antifluorite Mg2Sn [Fm-3m], +3% shear strain between [001] and [110] by PET-OMAD-S (machine-learned potential) → strain energy 1.794 meV atom⁻¹, shear stress 0.746 GPa
Na2O (disodium oxide) [Pn-3m] by r2SCAN → volume per atom 20.7 Å³/atom [experimental value: Na2O (Fm-3m): volume 14.25 Å³/atom (diffraction)]
Cd3Hg3S3TeSe2 [P31m] by HSE06 → theoretical Eg^dir 0.605 eV
CdZnSSe [R3m] by vdW-DF-cx → theoretical band-gap energy 1.23 eV [experimental value: Cd0.5Zn0.5S0.5Se0.5 (wurtzite, P63mc): band gap 2.43 eV (film, 300 K, optical transmission)]
BaCa3O4 [C2/m], -1.5% biaxial strain in the (010) plane by PET-OMat-S (machine-learned potential) → volume per atom 15.9 Å³/atom
IrCo2Ag [P4/mmm] by PBE → lowest zone-center optical phonon frequency (negative if imaginary) 95.07 1/cm
Co2HfSi2 [I4/mmm], +2.4% uniaxial strain along [001] by WC → DOS within ~0.2 eV of EF 0.475 states/eV per atom, strain energy 5.475 meV atom⁻¹, uniaxial stress (+ tensile, − compressive) 6.158 GPa
ZnSc2SiO6 [I4/m], at 4 GPa by PET-MAD-S 1.6 (machine-learned potential) → volume per atom 9.5 Å³/atom
FeP (iron monophosphide) [F-43m] by PBE (remark: without LO-TO splitting) → maximum zone-center phonon frequency (no LO-TO splitting) 446 1/cm
Rb3ScV2O8 [P-3m1] by PBE+U → a 5.927 Å, c-axis length 7.950 Å
GeSi3 [R3m], +2% biaxial strain in the (0001) plane by r2SCAN → volume per atom 21.4 Å³/atom
tetragonal tungsten disilicide [I4/mmm] by LDA → volume per atom 13.1 Å³/atom [experimental value: volume 13.48 Å³/atom (diffraction)]
rock salt hafnium mononitride by LDA → volume per atom 11.2 Å³/atom [experimental value: volume 11.53 Å³/atom (diffraction)]
In7AlN7As [Pm] by PBE+D3 → volume per atom 16.6 Å³/atom
MoSTe [R3m] by rev-vdW-DF2 → lowest zone-center optical phonon frequency (negative if imaginary) 159.3 1/cm
Ti2GaB [P63/mmc] by PBE → ΔHf -0.43 eV atom⁻¹
HfPtS4 [C2/m] by rVV10 → volume per atom 21.3 Å³/atom
In3GaS6 [R3] by PBE (remark: doubtful: the gap is so narrow that the bands may be inverted) → hole effective mass mh* harmonically averaged over directions 0.693 m0
WMoS2Se2 [Cm], -0.75% biaxial strain in the (100) plane by r²SCAN+rVV10 → hole effective mass mh* harmonically averaged over directions 0.824 m0
zinc blende cadmium selenide, at 4 GPa by PBEsol (remark: without LO-TO splitting) → maximum zone-center phonon frequency (no LO-TO splitting) 187 1/cm [experimental value: CdSe (zincblende, F-43m) at ambient pressure: zone-centre TO phonon 169 cm⁻¹ (300 K)]
SnGeO4 [Pmn21], -1% uniaxial strain along [100] by PBEsol → me* 0.20 m0
Al5GaP6 [P31m], +1.6% biaxial strain in the (0001) plane by PBEsol → volume per atom 21.0 Å³/atom
Cd2STe [P3m1], +1.5% biaxial strain in the (0001) plane by PBEsol → a 4.403 Å, c-axis length 7.033 Å, theoretical density 5.407 g/cm³, average nearest-neighbor distance 2.604 Å, shortest Cd nearest-neighbour distance 2.520 Å, longest center-to-vertex distance in the Cd coordination polyhedron 2.809 Å
Ba2VCrO6 [P4/mmm] by PBEsol → DOS within ~0.2 eV of EF 0.442 states/eV per atom, spin polarisation in the vicinity of the Fermi level 38.06 %, largest local spin magnetic moment μ_spin 2.044 μB
Fe2C (diiron carbide) [Pnnm], +1.5% biaxial strain in the (100) plane by SevenNet-l3i5 (machine-learned potential) → strain energy 2.439 meV atom⁻¹, mean in-plane stress σ∥ (positive = tensile) 2.696 GPa
Ba2ZrTiO6 [Fm-3m], -1% uniaxial strain along [110] by PET-OMAD-S (machine-learned potential) → strain energy 1.031 meV atom⁻¹, uniaxial stress (+ tensile, − compressive) -2.473 GPa
Ge4Si [Imma], -3% biaxial strain in the (010) plane by PBEsol → strain energy 21.74 meV atom⁻¹, mean in-plane stress σ∥ (positive = tensile) -5.166 GPa
GeSi5C6 [P3m1] by GFN1-xTB (tight binding) → volume per atom 11.4 Å³/atom
Cd3HgZn2S6 [Cm] by LDA (remark: doubtful: it includes the strain energy of another functional's geometry) → ΔHf -0.65 eV atom⁻¹
LiBiO3 [R3c] by PBEsol → θD from elastic constants 431.9 K
Sn2GeSiO8 [P2/m] by PBE → hole effective mass mh* harmonically averaged over directions 1.411 m0
Tl3AsSe3 (thallium arsenic selenide) [R3m] by LDA → volume per atom 26.8 Å³/atom [experimental value: volume 28.50 Å³/atom (diffraction)]